DFT results

K1 Nd1 Te4 (space group P4/nbm) by r2SCAN+rVV10 → volume 35 Å³ per atom; vs experiment: volume 34.78 Å³/atom (diffraction)
Al1 In11 S36 Y12 (space group Pm) by HSE06+D3 → total magnetic moment per atom 0.0 μ_B/atom